{"formula": "MgCd3Zn2O6", "sg": "P3m1, #156", "case": "neutral Cd_Zn (site 1 of 2), pure-element reservoirs, 36-atom supercell", "xc": "r2SCAN", "formation energy [eV]": 0.7}
{"formula": "CeLaFe2Si2", "sg": "P4mm, #99", "case": "Sr_La, 1 in every 4 substituted", "xc": "LAK", "density of states within about 0.4 eV of the Fermi level [states/eV per atom]": 1.028}
{"formula": "MgSn2Pb2Se3Te2", "sg": "Cm, #8", "xc": "PBEsol", "remark": "doubtful: it includes the strain energy of another functional's geometry", "formation energy [eV/atom]": -0.5}
{"formula": "Ge2InSbTe5", "sg": "P3m1, #156", "case": "Bi_Te (site 3 of 5), 1 in every 20 substituted", "xc": "rVV10", "substitution energy [eV]": 0.6}
{"formula": "PtS2", "sg": "P-3m1, #164", "case": "isolated sheet, number of layers: 4", "xc": "LDA", "electron affinity [eV]": 5.1}
{"formula": "Si2CN4", "sg": "Aea2", "case": "(100) surface, 13.8 Å film", "xc": "PET-MAD-S 1.6+D3(BJ) (machine-learned potential)", "surface energy [J/m2]": 1.5}
{"formula": "zinc-blende SnC", "sg": "F-43m", "case": "(110) surface, 3.6 Å film, hydrogen-capped", "xc": "PBE", "surface energy relative to the bulk and H2 molecules [J/m²]": -0.258}
{"formula": "orthorhombic GeSe", "case": "isolated sheet, number of layers: 4", "experimental value": "GeSe (orthorhombic (GeS-type, Pnma)): ionisation energy = 5.47 eV (photoemission)", "xc": "HSE06@PBE", "ionization energy [eV]": 4.9}
{"formula": "pyrite PtP2", "xc": "SCAN", "remark": "doubtful: it includes the strain energy of another functional's geometry", "formation energy [eV/atom]": -0.9}
{"formula": "WMoSe4", "sg": "Pmmn", "case": "sheet, 4 layers", "xc": "HSE06", "electron affinity [eV]": 3.9}
{"formula": "ZrWN2 (11-20)", "sg": "P-6m2, #187", "case": "slab thickness = 5.5 Å", "xc": "PBE", "density of states within about 0.2 eV of the Fermi level [states/eV per atom]": 0.211}
{"formula": "Pt4CuAl10", "sg": "I4/mmm, #139", "case": "neutral V_Al (site 2 of 3), periodic cell with 30 atoms", "xc": "PBE", "density of states within about 0.4 eV of the Fermi level [states/eV per atom]": 0.396}